Computed values

| Compound | Symmetry | Case | measured | Theory | Remark | Result |
|---|---|---|---|---|---|---|
| CoFe$_{2}$N$_{3}$ | Imm2, #44 | - | - | r2SCAN | - | density 5.60 g/cm³; energy above competing phases 103 meV/atom; cohesive energy 4.76 eV/atom; states at Fermi level 0.38 per eV per atom |
| La$_{7}$AcO$_{8}$Te$_{2}$Se$_{2}$ | Amm2, #38 | - | - | r²SCAN+rVV10 | - | formation energy -3.4 eV per atom |
| Ca2Pt3O8 | R-3m | temperature: 300 | - | Boltzmann equation in PET-MAD, on a structure that the potential relaxed and DFT didn't | - | mean lattice thermal conductivity at 300 K by the Boltzmann equation in a learned potential 22.57 W/(m K); lattice thermal conductivity in its best direction at 300 K by the Boltzmann equation in a learned potential 26.73 W/(m K); lattice thermal conductivity in its worst direction at 300 K by the Boltzmann equation in a learned potential 14.25 W/(m K); ratio of the best direction's lattice thermal conductivity to the worst's at 300 K by the Boltzmann equation in a learned potential 1.88; mean lattice thermal conductivity with one isotope of each element at 300 K by the Boltzmann equation in a learned potential 22.80 W/(m K); mean width of the phonons, as a share of their frequency, at 300 K by the Boltzmann equation in a learned potential 0.75 % |
| V$_{2}$Mn$_{5}$Co$_{2}$Ga$_{3}$ | Immm, #71 | (100) facet | - | r2SCAN | - | surface energy 1.9 J/m² |
| wurtzite AlAs | P63mc | carriers: holes | - | PBEsol, with the gap widened to HSE06's | - | electronic permittivity with the gap widened to HSE06's 8.6; static permittivity with the gap widened to HSE06's 10.6 |
| YScTe$_{2}$Se$_{2}$ | C2/c, #15 | temperature: 300 | - | Boltzmann equation in PET-MAD, on a structure that the potential relaxed and DFT didn't | - | share of the lattice thermal conductivity that is tunnelling between modes at 300 K by the Boltzmann equation in a learned potential 18.69 %; share of the heat-carrying phonons' scattering that is by four-phonon collisions at 300 K by the Boltzmann equation in a learned potential 10.1 %; free path beyond which half of the heat is carried at 300 K by the Boltzmann equation in a learned potential 8.9 nm; lattice thermal conductivity along a at 300 K by the Boltzmann equation in a learned potential 0.97 W/(m K); lattice thermal conductivity along b at 300 K by the Boltzmann equation in a learned potential 0.59 W/(m K); lattice thermal conductivity along c at 300 K by the Boltzmann equation in a learned potential 0.90 W/(m K) |
| NiAlSi | Cmce, #64 | (311) facet, no spin | - | r2SCAN | - | work function 4.6 eV |
| CuMg2O3 | Immm | - | - | r²SCAN+U | - | magnetic moment 0.0 μB per atom |
| Ta$_{4}$C$_{3}$S$_{2}$ | R3m, #160 | - | - | r2SCAN | - | density 10.92 g/cm³; energy above competing phases 27 meV/atom; cohesive energy 7.61 eV/atom; states at Fermi level 0.25 per eV per atom |
| Sc$_{7}$B$_{10}$S$_{2}$ | P$\bar{6}$m2, #187 | - | - | r2SCAN | - | magnetic moment 0.0 μB per atom |
| BaMg$_{2}$Bi$_{2}$ | Pnma, #62 | (011) facet | - | r2SCAN | - | surface energy 0.5 J/m² |
| Ca$_{2}$Cu$_{3}$O$_{5}$ | Cmmm, #65 | - | - | r²SCAN+U | - | free path beyond which half of the heat is carried at 300 K by the Boltzmann equation in r2SCAN+U 8.6 nm; share of the heat-carrying phonons' scattering that is by four-phonon collisions at 300 K by the Boltzmann equation in r2SCAN+U 15.4 %; share of the lattice thermal conductivity in r2SCAN+U at 300 K that is left in grains of 50 nm 77 % |
| La4As3 | I4/mmm | (112) surface | - | r²SCAN+rVV10 | - | surface energy 0.9 J/m² |
| Cu$_{6}$SnSb | P$\bar{6}$m2, #187 | - | - | r2SCAN | - | formation energy 0.1 eV per atom |
| LaGeSbO$_{6}$ | P312, #149 | - | - | r2SCAN | - | shear modulus 64 GPa; Young's modulus 169 GPa |
| Ra3SiO | Pnma | - | - | r2SCAN | - | electronic permittivity 13.80; lowest optical vibration at Γ 29 cm⁻¹; highest vibration at Γ, with the longitudinal shift 276 cm⁻¹; mean frequency of the polar vibrations 100 cm⁻¹ |
| thallium monotelluride (TlTe) | Fm$\bar{3}$m, #225 | - | - | r²SCAN+rVV10 | - | plasma frequency along a 6.42 eV; plasma frequency along b 6.42 eV; plasma frequency along c 6.42 eV; highest plasma frequency of any direction 6.42 eV |
| gadolinium metaborate (GdB$_{3}$O$_{6}$) | P$\bar{6}$c2, #188 | - | - | HSE06 | - | theoretical least direct gap 5.89 eV |
| NaBaGa3N4 | P2/m | - | - | r2SCAN | - | magnetic moment 0.0 μB per atom |
| ScRh(BO$_{3}$)$_{2}$ | R$\bar{3}$, #148 | temperature: 300 | - | HSE06 | - | lattice thermal conductivity in its best direction at 300 K by the Boltzmann equation in HSE06 31.31 W/(m K); mean lattice thermal conductivity with one isotope of each element at 300 K by the Boltzmann equation in HSE06 28.11 W/(m K); share of the heat-carrying phonons' scattering that is by four-phonon collisions at 300 K by the Boltzmann equation in HSE06 2.9 %; free path beyond which half of the heat is carried at 300 K by the Boltzmann equation in HSE06 73.2 nm; lattice thermal conductivity along a at 300 K by the Boltzmann equation in HSE06 31.31 W/(m K); lattice thermal conductivity along b at 300 K by the Boltzmann equation in HSE06 31.31 W/(m K) |
| Tl$_{2}$VO$_{3}$ | Pnma, #62 | - | - | r²SCAN+U | - | formation energy -1.7 eV per atom |
| BaCr$_{5}$S$_{8}$ | C2/m, #12 | - | - | r2SCAN | the magnetic order is undecided | largest atomic moment 2.90 μB; magnetisation 0.00 T; size of the spin polarisation at Fermi level 0.00 %; lead of parallel spins over the best other order -11 meV per magnetic atom |
| YCo$_{2}$Si$_{2}$ | I4/mmm, #139 | - | - | PBEsol | - | phonon-limited resistivity at 300 K 14 μΩ cm |
| germanium(II) telluride (GeTe) | Cmcm, #63 | - | GeTe (Fm-3m): volume 26.81 Å³/atom (diffraction) | r2SCAN | - | volume 29 Å³ per atom |
| Tl3Al5As8 | P-4 | - | - | r²SCAN+rVV10 | - | density 5.57 g/cm³; energy above competing phases 54 meV/atom; cohesive energy 3.48 eV/atom |
| Hg3Cd5As4Br4 | P2/m | - | - | HSE06 | - | theoretical least direct gap 1.72 eV |
| GaSCl | Pnnm, #58 | (010) facet | - | r²SCAN+rVV10 | - | ionization energy 8.0 eV |
| GaAsHBr | P3m1 | - | - | r²SCAN with independent particles and HSE06's gap, at long wavelengths | - | long-wave birefringence by independent particles 0.265; long-wave refractive index by independent particles 2.36 |
| AgCuZn$_{2}$Au$_{2}$Si$_{2}$Te$_{8}$ | P$\bar{4}$, #81 | temperature: 600, bands: hse06, carriers: holes, doping: 19 | - | strained cells' levels (r²SCAN, without spin-orbit coupling) | - | holes' deformation potential 2.4 eV |
| Si41C39 | P-4 | - | - | r2SCAN | - | bulk modulus 221 GPa |
| HgZn$_{2}$Be$_{7}$Te$_{10}$ | C2, #5 | (112) facet | - | r²SCAN+rVV10 | - | surface energy 0.5 J/m² |
| SnBi | Fm$\bar{3}$m, #225 | - | - | r²SCAN+rVV10 | - | magnetic moment 0.0 μB per atom |